Crystal, Space group, Functional, Lattice parameter along the a axis [Å], b [Å], Unit-cell edge length c [Å], Density ρ [g/cm³], avg. NN distance r_NN [Å], experiment
SbNS2Cl6, Immm, HSE06+D3, 7.167, 8.043, 9.497, 2.503, 2.106, "a = 7.07, b = 7.976, c = 9.299 Å (diffraction, on the paper's own axes)"